DFT results

Bi₃CsSe₅ in Pnma, #62 by revPBE+D3 => a 22.498 Å, unit-cell edge length b 4.118 Å, lattice parameter c 12.355 Å; vs expt.: a = 22.74, b = 4.171, c = 12.472 Å (293 K, diffraction, on the paper's own axes)